DFT results

formula	space group	case	theory	calculated energy band gap [eV]	measured
monoclinic SiGe$_5$O$_{12}$	Cm	under 1.5 GPa pressure	HSE	5.55	-
rhombohedral WSSe	R3m	-	SCAN+rVV10	1.03	WSSe (P3m1): optical gap 1.89 eV (film, 1 layer, 4 K, reflectance contrast and photoluminescence)
rhombohedral LaYSbP	R3m	-	optB88-vdW	0.00	-
orthorhombic Ca$_3$SiO	Imma	(010)-plane biaxial strain: -4.5%	LAK	0.00	unstrained Ca3SiO (Imma): band gap 0.87 eV (powder, diffuse reflectance)